| Compound | Symmetry | Case | experiment | Method | Calculated min. direct gap [eV] |
|---|---|---|---|---|---|
| Li$_2$MgGeSe$_3$S | P1 | - | - | B3LYP | 3.459 |
| Al$_7$N$_2$P$_4$As | R3m | on the lattice of Ga7N2P4As | - | hybrid DFT (HSE06) | 0.449 |
| MgZn$_3$Se$_3$Te | Amm2 | -1.5% biaxial strain in the (001) plane | - | DD-r²SCANH | 2.617 |
| Sr$_4$Se$_3$Te | I4/mmm | - | - | ωB97X | 7.174 |
| CsAuZnSe2 | Cmme | +1.12% shear strain between [001] and [100] | - | hybrid DFT (HSE06) | 2.817 |
| CdBe2S2Se | Imm2 | -0.8% uniaxial strain along [100] | - | hybrid DFT (HSE06) | 2.554 |
| LiBa$_4$B$_3$N$_6$ | Im$\bar{3}$m | - | - | BEEF-vdW | 2.783 |
| GaAl2B2N5 | R3m | - | - | CAM-B3LYP | 8.263 |
| Cd$_4$HgTe$_5$ | R3m | - | Cd4HgTe5 (alloy, F-43m): band gap 1.05 eV (300 K, optical transmission) | DD-RSH-CAM+SOC | 0.900 |
| chalcopyrite zinc germanium arsenide | I$\bar{4}$2d | -3% uniaxial strain along [100] | unstrained ZnGeAs2 (chalcopyrite, I-42d): band gap 1.16 eV | DD-r²SCANH | 0.873 |
| BaSr$_3$SbBr$_5$ | Imm2 | -0.8% biaxial strain in the (010) plane | - | DFT-PBEsol | 1.290 |
| CaLaAgTe3 | P21/m | - | - | rSCAN | 1.144 |